Simulation summary

Within PBEsol, a neutral missing Te atom (site 6 of 6) in CdZn$_3$STe$_3$ (Pm) (32 atoms per supercell, pure elements as reference) is found to have an energy of formation of 3.14 eV.

A Ga-on-Hg substitution in Cd$_3$HgS$_3$Se (Cm) (sublattice concentration 1/4) was studied in r2SCAN, where its energy of substitution equals -0.33 eV.

Sr$_2$Cu$_3$AuSn$_4$ intermetallic (P1) was studied in PBEsol, where its cell volume per atom equals 22.5 Å^3/atom.

Within sX-LDA, Ca$_4$Pt$_2$Pd intermetallic (R$\bar{3}$m) is found to have a D(E) averaged from about 0.2 eV below to about 0.2 eV above E$_F$ of 0.314 states/eV per atom.

Mg2Cd3ZnTe6 (Cm) was studied in MACE-MPA-0 (machine-learned potential), where its Hill shear modulus equals 12.84 GPa, its Young's modulus (Voigt–Reuss–Hill average) equals 34.29 GPa and its Poisson's ratio ν$_H$ in the Hill approximation equals 0.336.

A Mg-on-Bi substitution (site 1 of 2) in bismuth tantalum oxide (BiTaO$_4$) (P$\bar{1}$) (sublattice concentration 1/4) was studied in PBEsol, where its net magnetic moment of the simulation cell (spin only) equals 0.992 Bohr magnetons and its largest single-site spin moment (m$_{max}$) equals 0.179 Bohr magnetons.

A neutral Au-on-Cu antisite in Au6Cu2Ga (C2/m) (36-atom cell, from the pure elements) was studied in HSE06 (remark: doubtful: it includes the strain energy of another functional's geometry), where its energy of formation equals 0.36 eV.

Within HSE06, a Ba-on-Sr substitution in alpha-SrTa$_2$O$_6$ (sublattice concentration 1/4) is found to have a calculated width of the largest electronic gap close to E$_F$ of 4.696 eV and a calculated occupied-unoccupied gap of 4.696 eV. In the lab, undoped SrTa2O6 (Pnma) shows a band gap of 4.4 eV (powder, diffuse-reflection absorption spectroscopy).

A (010)-oriented surface of IrAl$_3$ intermetallic (Cmcm) (9.5 Å thick) was studied in r2SCAN, where its D(E) averaged from about 0.2 eV below to about 0.2 eV above E$_F$ equals 0.405 states/eV per atom.

Sc substituting for Ru in CsCl-type RuSi (Pm-3m) (1 in 16) was studied in r2SCAN, where its D(E) averaged from about 0.4 eV below to about 0.4 eV above E$_F$ equals 0.312 states/eV per atom.

A Sc-on-Y substitution in Y$_2$Cu$_6$Al intermetallic (P$\bar{3}$m1) (sublattice concentration 1/6) was studied in r2SCAN, where its D(E) averaged from about 0.4 eV below to about 0.4 eV above E$_F$ equals 0.469 states/eV per atom.

Within r2SCAN, a (110)-oriented surface of Ti$_2$MoAu intermetallic (P4/mmm) (4.5 Å thick) is found to have an avg. NN distance r$_{NN}$ of 2.558 Å, a z$_{max}$ − z$_{min}$ of the slab's atomic positions of 2.134 Å and a minimum interatomic distance of 2.500 Å.

A thin film exposing the (001) face of lanthanum iridium germanide (LaIrGe$_2$) (film thickness ~9 Å) was studied in PBEsol, where its a equals 4.345 Å, its length of lattice vector b equals 17.15 Å, its avg. NN distance r$_{NN}$ equals 2.622 Å and its thickness between the outermost atoms equals 6.743 Å.

Within BLYP, a (110)-oriented surface of Mg$_5$La$_4$Y intermetallic (P4/mmm) (11.0 Å thick) (remark: doubtful: it includes the strain energy of another functional's geometry) is found to have a γ$_{surf}$ of 0.70 J/m².

A thin film exposing the (110) face of Y$_3$Au$_2$Zn intermetallic (film thickness ~13 Å) was studied in optPBE-vdW, where its electron work function equals 3.61 eV.

Within r²SCAN+SOC, a Ge-on-Al substitution (next to 3 Ni and 3 Pd) in Zr$_2$PdNi$_3$Al$_2$ intermetallic (P3m1) (sublattice concentration 1/8) is found to have a D(E) averaged from about 0.4 eV below to about 0.4 eV above E$_F$ of 0.549 states/eV per atom.

A (110)-oriented surface of BaCuBi intermetallic (I4$_1$md) (10.0 Å thick) was studied in PBEsol, where its γ$_{surf}$ equals 0.54 J/m².

platinum indium silicide (Pt$_6$In$_8$Si) (R$\bar{3}$) was studied in r²SCAN+SOC, where its enthalpy of formation equals -0.54 eV/atom.

Within PET-OMat-S (machine-learned potential), an Al-on-Ga substitution in CaScGa intermetallic (P4/nmm) (sublattice concentration 1/8) is found to have an energy of substitution of 0.67 eV.

Within r2SCAN, neutral Si on the Ge site (site 5 of 5) in ordered Si$_{0.5}$Ge$_{2.5}$N$_4$ (Pm) (supercell of 28 atoms) is found to have an average displacement of first-nearest-neighbor atoms away from the defect site of -0.082 Å and a largest displacement of a host atom of 0.088 Å.

A Br-on-S substitution (site 1 of 3) in AgCu$_2$PS$_4$ (Pmn2$_1$) (sublattice concentration 1/16) was studied in r2SCAN, where its net magnetic moment of the simulation cell (spin only) equals 1 Bohr magnetons and its largest single-site spin moment (m$_{max}$) equals 0.188 Bohr magnetons.

Within r²SCAN+D3(BJ)+SOC, Hf$_3$Rh$_2$Al$_3$ intermetallic (P$\bar{6}$2m) is found to have a D(E) averaged from about 0.4 eV below to about 0.4 eV above E$_F$ of 0.449 states/eV per atom.

The (110) surface of BaSrIn (F-43m) (11.5 Å film) was studied in r²SCAN+SOC (remark: doubtful: it includes the strain energy of another functional's geometry), where its γ$_{surf}$ equals 0.44 J/m².

strontium calcium telluride (SrCa$_2$Te$_3$) (Immm) was studied in vdW-DF3-opt2, where its hole effective mass (harmonic mean over directions) equals 0.327 m_e, its Hill shear modulus equals 25.01 GPa, its Young's modulus (Voigt–Reuss–Hill average) equals 61.84 GPa, its Poisson's ratio ν$_H$ in the Hill approximation equals 0.236 and its longitudinal sound speed in the polycrystalline material equals 3.966 km/s.

Within r2SCAN, a (110)-oriented surface of YTaN$_2$O (Pmc2$_1$) (9.4 Å thick) is found to have an IP of 5.99 eV.

The neutral B interstitial in ordered W$_{0.75}$Mo$_{0.25}$N (Pmn2$_1$) (supercell of 32 atoms) was studied in r2SCAN, where its largest displacement of a host atom equals 1.743 Å.

A Cl-on-Se substitution (next to 1 Sn and 2 Zr) in ZrSnS$_2$Se$_2$ (C2/m) (sublattice concentration 1/8) was studied in HSE06+D3(BJ), where its calculated occupied-unoccupied gap equals 0.000 eV.

HfZrTa$_4$Mo$_2$C$_6$ (Pm) was studied in HSE12s (remark: doubtful: it includes the strain energy of another functional's geometry), where its formation energy referenced to the R3m phases of HfTa$_2$MoC$_3$ and ZrTa$_2$MoC$_3$ equals 0.206 meV atom⁻¹.

Within PBEsol, Ca$_2$MgPAs (Cmc2$_1$) is found to have a cell volume per atom of 23.9 Å^3/atom.

Within r2SCAN, niobium tungsten carbide (NbW$_2$C$_3$) (P$\bar{6}$m2) is found to have a D(E) averaged from about 0.4 eV below to about 0.4 eV above E$_F$ of 0.366 states/eV per atom.

A neutral O interstitial in Hf2GeSiO8 (Cmmm) (24-atom cell, from the pure elements) was studied in r²SCAN+D3(BJ)-ATM, where its energy of formation equals 1.20 eV.

Within MACE-MPA-0 (machine-learned potential), Ta$_6$Zn$_7$ intermetallic (R$\bar{3}$m) is found to have a cell volume per atom of 15.6 Å^3/atom.